Fe3Co8NiPd (space group Cm) was studied in EAM (force field), where its G_VRH equals 50.01 GPa, its Young's modulus (Voigt–Reuss–Hill average) equals 135.9 GPa, its highest zone-center phonon frequency of the computed cell equals 289.0 cm^-1, its ΔE_mix vs. C2/m Fe₃Co₈Ni₂ and C2/m Fe₃Co₈Pd₂ equals 1.701 meV/atom, its ν_VRH equals 0.359 and its longitudinal wave speed cL in a polycrystal equals 5.059 km s⁻¹.
SnSb3 (space group R-3m) was studied in r2SCAN+SOC, where its DOS within ~0.4 eV of EF equals 0.316 states/eV per atom.
Within PET-OMat-S (machine-learned potential), the (100) surface of CaGa2SiN4 (space group I-42m) (4.9 Å film) is found to have a specific surface energy of 1.85 J m⁻².
Within DD-RSH-CAM, a neutral missing S atom in Ca₃STe₂ (space group P6₃/mmc) (calculated in a cell of 36 atoms) is found to have a calculated largest energy gap near the Fermi level of 1.377 eV and a calculated E_gap (HOMO-LUMO) of 1.332 eV.
A Zn dopant on a Mg site (site 3 of 3) in Mg₅Y₃ (space group Cmmm) (1-in-20 replacement) was studied in SevenNet-l3i5 (machine-learned potential), where its substitution energy E_sub equals -0.50 eV.
The (100) surface of BaAl2S4 (space group I422) (15.3 Å film) was studied in DFT (r2SCAN), where its specific surface energy equals 0.27 J m⁻².
Within r2SCAN+rVV10, neutral antisite Fr on the Rb sublattice in FrRb₂Ag₃Sb₂ (space group R3̄m) (pure-element reservoirs, 32-atom supercell) is found to have an E_f of 0.17 eV.
Within DFT (r2SCAN), a neutral missing Sn atom in Pd₅SnGe (space group P4/mmm) (calculated in a cell of 28 atoms) is found to have a DOS within ~0.4 eV of EF of 0.364 states/eV per atom.
A neutral missing In atom (site 5 of 6) in In₃PAs₂ (space group Cm) (pure-element reservoirs, 36-atom supercell) was studied in hybrid DFT (HSE06) (remark: doubtful: it includes the strain energy of another functional's geometry), where its E_f equals 4.55 eV.
Within DFT-PBEsol, CuNi₃Al₆ (space group Amm2) (remark: doubtful: the cell and its end members may not have kept one structure) is found to have a ΔE_mix vs. I4/mmm Ni₂Al₃ and I4/mmm Cu₂Al₃ of 9.052 meV/atom.
Within HSEsol, the (11-20) surface of ZnSe (space group R3m) (6.0 Å film) is found to have an EA of 3.40 eV. Experiment gives ZnSe (F-43m) an electron affinity of 4.09 eV (approximate value).
Within DFT (r2SCAN), the (11-20) surface of Ta2VC2 (space group R-3m) (4.6 Å film) is found to have a DOS within ~0.2 eV of EF of 0.735 states/eV per atom.
Y2VAsO8 (space group I-4) was studied in r2SCANh, where its volume per atom equals 11.7 Å³ per atom.
Within PBEsol+D3(BJ), the (100) Cd₃Zn₂Se₂Te₃ surface (space group Imm2) (6.5 Å thick) is found to have an EA of 4.00 eV.
A slab model of the (001) surface of YAl (approximately 11 Å thick) was studied in DFT (r2SCAN), where its vacuum work function equals 3.40 eV.
alpha-molybdenum diboride was studied in DFT-PBEsol, where its volume per atom equals 8.6 Å³ per atom. Measurements on it find a volume of 8.27 Å³/atom (diffraction).
Al substituting for V in NbVO5 (space group Pnma) (1 in 4) was studied in HISS (remark: doubtful: the moment doesn't fit the electron count, so bands are partly filled on this k-mesh), where its calculated largest energy gap near the Fermi level equals 2.255 eV, its calculated E_gap (HOMO-LUMO) equals 0.000 eV, its net spin magnetization integrated over the cell equals 1 μB and its maximum spin magnetic moment on a single atom equals 0.545 μB.
Within DFT (r2SCAN), Os substituting for Ir in MoIrO6 (space group P4/mnc) (1 in 4) (remark: doubtful) is found to have a substitution energy E_sub of -2.63 eV.
Within rVV10, a Ni dopant on a Se site in 2H beta-gallium selenide (1-in-16 replacement) is found to have a substitution energy E_sub of 2.61 eV.
Within hybrid DFT (HSE06), neutral antisite Al on the Ni sublattice in NiAlS₂ (space group I4̄2d) (calculated in a cell of 32 atoms) is found to have a net spin magnetization integrated over the cell of 5 μB and a maximum spin magnetic moment on a single atom of 0.911 μB.
ZrV₃C₄ (space group R3̄m) was studied in DFT (r2SCAN), where its unit-cell edge length a equals 3.039 Å and its lattice constant c equals 29.63 Å.
the (110) cadmium stannate surface (space group C2/m) (12.5 Å thick) was studied in DFT-PBEsol, where its EA equals 5.66 eV.
GaAl₅PAs₅ (space group Pmm2) was studied in DFT (r2SCAN), where its unit-cell edge length a equals 3.989 Å, its length of lattice vector b equals 3.991 Å and its lattice constant c equals 16.92 Å.
Within LAK, CsFeF₄ (space group P4/nmm) (remark: not the ground state) is found to have a calculated largest energy gap near the Fermi level of 1.696 eV and a calculated E_gap (HOMO-LUMO) of 1.696 eV.
Within DFT (r2SCAN), the (001) Ir₂Rh surface (space group Immm) (12.1 Å thick) is found to have a specific surface energy of 3.36 J m⁻².
Within DFT-PBEsol, ScNi2P2 (space group I4/mmm) is found to have a volume per atom of 12.7 Å³ per atom.
Within DFT (r2SCAN), a Cu dopant on a Rh site in SrMgRh₄ (space group F4̄3m) (with 3.12% copper) is found to have a DOS within ~0.4 eV of EF of 0.935 states/eV per atom.
CsRbNaYCl6 (space group F-43m) was studied in SevenNet-0 (machine-learned potential), where its bulk elastic modulus equals 18 GPa.
Within DFT (r2SCAN), Pb₂HgS₃ (space group C2/m) (remark: doubtful) is found to have a harmonic mean of the directional hole effective masses of 0.393 m₀.
Ti₂CrIr (space group P4/mmm) was studied in DFT (LDA), where its DOS within ~0.4 eV of EF equals 0.858 states/eV per atom.
Within hybrid DFT (HSE06), an Y dopant on a Ti site in anatase titanium dioxide (1-in-18 replacement) is found to have a calculated largest energy gap near the Fermi level of 2.757 eV, a calculated E_gap (HOMO-LUMO) of 0.662 eV, a net spin magnetization integrated over the cell of 1 μB and a maximum spin magnetic moment on a single atom of 0.233 μB. Measurements on undoped TiO2 (I41/amd) find an optical gap of 3.2 eV (the edge, not the first allowed direct transition, at room temperature, by optical absorption).
Within DFT (r2SCAN), the (112̄0) AuAg surface (space group P6̄m2) (4.3 Å thick) is found to have an average nearest-neighbor distance of 2.821 Å, a z_max − z_min of the slab's atomic positions of 2.825 Å and a separation of the closest pair of atoms of 2.786 Å.